(11-20) WC-type niobium nitride surface, 8.8 Å thick film / r2SCAN / work function: 4.14 eV [lab value: NbN (phase not stated): work function = 3.92 eV]
(110) body-centered cubic niobium surface, 4.7 Å thick film / revPBE / work function: 4.29 eV [lab value: work function = 4.63 eV ((110) face)]
(11-20) HfZrTiN3 surface in P3m1, No. 156, 6.3 Å thick film / PBEsol / work function: 3.19 eV
(100) osmium disulfide surface in Pnnm, No. 58, 18.0 Å thick film / r2SCAN / work function: 4.94 eV
(111) Au3Cd surface in Pm-3m, No. 221, 9.7 Å thick film / PBE / work function: 4.83 eV
(100) HfTiSi2 surface in Pmn21, No. 31, 9.2 Å thick film / r2SCAN / work function: 3.70 eV
(111) L12 Fe3Pt surface in Pm-3m, No. 221, 4.2 Å thick film / PBEsol / work function: 4.91 eV
(100) orthorhombic ruthenium diboride surface, 4.3 Å thick film / PBEsol (remark: doubtful) / work function: 5.01 eV